Calculated properties

We ran HSE06 on trigonal PbAlVO5 (space group P31) and found that its theoretical band gap is 4.24 eV. When β″-MgAl3 is calculated with r2SCAN, the theoretical band gap is 0.00 eV. We ran HSE06 on AgSc15O15(SeO3)7(SeO4) (space group P1) and found that its theoretical band gap is 3.30 eV. When romarchite (SnO) is calculated with HSE06+D3, the theoretical band gap is 0.00 eV. In experiments on it, the band gap is 0.7 eV. When monoclinic Li11Mg2Ga5Al6O24 (space group C2/m) is calculated with G0W0 with spin-orbit coupling, the theoretical band gap is 8.07 eV. When Zr8Ge8Sb2AsTe5 (space group Cmm2) is calculated with r2SCAN, the theoretical band gap is 0.00 eV. We ran HSE06 on 1T-VSe2 and found that its theoretical band gap is 0.00 eV. When Pd3AsS5 (space group P21/c) is calculated with r2SCAN, the theoretical band gap is 0.84 eV. When monoclinic NaCu2VO4 (space group C2/c) is calculated with HSE06, the theoretical band gap is 2.44 eV. When LaAgTa2O7 (space group P4122) is calculated with r2SCAN, the theoretical band gap is 2.15 eV. We ran HSE06 on triclinic Hf6O11F2 (space group P-1) and found that its theoretical band gap is 5.85 eV. We ran HSE06 on monoclinic Ag8Hg3HfSn3TcTe8Se8 (space group C2) and found that its theoretical band gap is 0.56 eV. When orthorhombic LuHf2Pt3Sn2Bi (space group Imm2) is calculated with r2SCAN, the theoretical band gap is 0.83 eV. We ran HSE06 on triclinic BiVWO7 (space group P-1) and found that its theoretical band gap is 3.09 eV. We ran r2SCAN+rVV10 on NaPbLaIr6B7N7Te12 (space group P3) (remark: without spin-orbit coupling) and found that its theoretical band gap is 0.24 eV. When tausonite (SrTiO3) is calculated with HSE06, the theoretical band gap is 3.36 eV. In the lab, SrTiO3 (Pm-3m) shows a band gap of 3.2 eV (bulk). We ran HSE06 on monoclinic Gd(OH)Se (space group P21/m) and found that its theoretical band gap is 3.12 eV. We ran r2SCAN on SrIr2 (space group P63/mmc) and found that its theoretical band gap is 0.00 eV. Measurements on SrIr2 (Fd-3m) find a band gap of 0 eV (a metal, no gap). We ran DD-r2SCANH with spin-orbit coupling on spinel Y2MgTe4 and found that its theoretical band gap is 1.43 eV. We ran HSE06 on CuZnAl2Si3BN8 (space group P-4) and found that its theoretical band gap is 3.79 eV. We ran HSE06 on tetradymite-type Sb2Te2Se and found that its theoretical band gap is 0.36 eV. In experiments on it, the band gap is 0.34 eV (296 K, optical transmission). We ran r2SCAN+rVV10 on hexagonal CsTi6Sb8 (space group P6/mmm) and found that its theoretical band gap is 0.00 eV. We ran r2SCANh on tetragonal Cu24As7S32At (space group P-42m) and found that its theoretical band gap is 0.73 eV. When MgRh3Ge2 (space group Pnma) is calculated with r2SCAN, the theoretical band gap is 0.00 eV. We ran HSE06 on monoclinic Ag4CrF7 (space group P21) and found that its theoretical band gap is 2.71 eV. We ran HSE06 on columbite-type ZnV2O6 and found that its theoretical band gap is 3.51 eV. Experiment gives ZnV2O6 (C2/m) a band gap of 2.09 eV (powder, diffuse reflectance). When gamma-GaSe is calculated with r2SCAN+rVV10, the theoretical band gap is 1.38 eV. When it is measured, the band gap is 2.0 eV. We ran HSE06 with spin-orbit coupling on rhombohedral AgCu3I4 (space group R3m) and found that its theoretical band gap is 2.23 eV. We ran an optimally tuned hybrid with spin-orbit coupling on orthorhombic HgF2·H2O (space group Pnma) and found that its theoretical band gap is 5.50 eV. When Mg17Zn5Ga2Se24 (space group Pm) is calculated with r2SCAN, the theoretical band gap is 0.78 eV. We ran r2SCAN0 on monoclinic BiMg16Si7O31F (space group Cm) and found that its theoretical band gap is 5.31 eV. When Gd2MgB4O10 (space group P21/c) is calculated with HSE06, the theoretical band gap is 6.77 eV.